Calculated properties

DFT-r2SCAN run on InBi (space group P-6m2), -1% uniaxial strain along [0001] finished: mean atomic volume = 29.6 Å3/atom [experiment: unstrained InBi (P4/nmm): volume = 29.88 Å³/atom (diffraction)]
DFT-PBEsol run on MnAl3 (space group P42/mnm) finished: mean atomic volume = 15.9 Å3/atom